Simulation summary

Crystal; Symmetry; Case; Functional; Bulk modulus [GPa]; experiment
NaCl-type scandium monobismuthide; -; -; PBEsol; 64; -
Ir₃Ti; I4/mmm, #139; -; PBEsol; 321; -
α-lithia; -; P = 2.5 GPa; PBEsol; 94; Li2O (Fm-3m) at ambient pressure: bulk modulus = 82 GPa (300 K, from elastic constants by inelastic neutron scattering)
Al₂Ta₃TiC₂; P3m1, #156; -; r2SCAN; 194; -
Al₄P₃As; R3m, #160; -; LDA; 86; -
LiKS; P4/nmm, #129; -; PBEsol; 31; -
HfZrTiN3; I4mm; -; SevenNet-0 (machine-learned potential); 286; -
KAsS2; R-3m; -; PBEsol; 50; -
AlGaScN₃; I4mm, #107; -; PET-MAD-S 1.6 (machine-learned potential); 224; -
fluorite-type LuH2; Fm-3m; -; PBEsol; 98; -
Rh₃Ti; Pm-3m, #221; -; PBEsol; 261; -
Pd₂GeSi; P4/mmm, #123; -; PBEsol; 130; -